Computed values

Crystal  Symmetry  Case  Functional  Remark  Average volume per atom [Å³/atom]  expt.
Mo4S5Se3  P3m1  -  rVV10  -  20  -
Ba5SrS2Se4  C2/m  -  HSE06 hybrid DFT  -  34  -
AuRb2Br3Cl  Amm2, No. 38  -  DFT-LDA  -  32  -
open-framework silicon (Si24)  Cmcm, No. 63  biaxially strained by +1% in the (010) plane  SevenNet-0 (machine-learned potential)  -  22  unstrained Si (Fd-3m): volume 20.02 Å³/atom (diffraction)
SnOsNbLi  F-43m, No. 216  -  LAK  -  16  -
ordered LaYP0.5Sb0.5Bi  P2/m, No. 10  biaxially strained by +1.2% in the (100) plane  HSE06 hybrid DFT  -  32  -
ordered In0.25Ga0.75P0.5Sb0.5  R3m, No. 160  -  DFT-LDA  -  25  -
Fr4ZnP2  R-3m  -  optB86b-vdW  -  43  -
BePb3S4  I-42m  -  r²SCAN+rVV10  -  28  -
Cr5S4  I4/m, No. 87  -  DFT (PBEsol)  not the ground state  13  -
InAlN2  I-42d  -1% uniaxial strain along [001]  AM05  -  13  -
silver gallium telluride (AgGaTe2)  P-4m2, No. 115  -  DFT (PBEsol)  -  30  AgGaTe2 (I-42d): volume 29.51 Å³/atom (diffraction)
TaP  I41md  -3.6% uniaxial strain along [001]  r2SCAN meta-GGA  -  15  -
MgCd4Se2Te3  R3m  at 2 GPa  PET-OMat-S (machine-learned potential)  -  32  -
ordered In0.2Al0.8P0.6As0.4  Imm2, No. 44  biaxially strained by -3.6% in the (001) plane  DFT-LDA  -  21  -
Bi3SbTe6  Pm, No. 6  -  DFT-LDA  -  32  -
Cu3Au-type CdPt3  -  -  r2SCAN meta-GGA  -  16  -
AlCu2  Fm-3m, No. 225  -  r²SCAN-L  -  15  -
Nb2SiP  P4mm, No. 99  -  PET-OMat-S (machine-learned potential)  -  16  -
ordered HgSn0.5Ge0.5As2  I-4, No. 82  -  B1WC  -  26  -
Al2AgRu3Ti2  I-4m2, No. 119  -  HSE06 hybrid DFT  -  14  -
VTiN  P4/nmm, No. 129  -  optB86b-vdW  -  11  -
ScHf2N  P63/mmc, No. 194  -  MS1  -  18  -
ordered Ga0.8Al0.2P0.8Sb0.2  Imm2, No. 44  -  DFT-LDA  -  21  -
FeNb2  I4/mcm, No. 140  -  r²SCAN+rVV10  -  15  -
LaMn2Ge2N  Cmmm  +1% biaxial strain in the (001) plane  HSE03  -  17  -
Nb2CuGe  P4/mmm  -  MACE-MPA-0 (machine-learned potential)  -  16  -
Mn3Be3Se4Te2  P3m1, No. 156  -  r²SCAN+rVV10  not the ground state  23  -
hcp Rh  P63/mmc  at 8 GPa  MEAM (force field)  -  13  Rh (Fm-3m) at ambient pressure: volume 13.75 Å³/atom (diffraction)
ordered Mg0.5Hg0.5O  R-3m, No. 166  -1% axial strain in the [1-100] direction  DFT (PBEsol)  -  13  -
Cd4SSe2Te  P-4m2  at 2 GPa  HSE06 hybrid DFT  -  28  -
Ni2PtRuGe2  P4mm, No. 99  -  PET-OMat-S (machine-learned potential)  -  14  -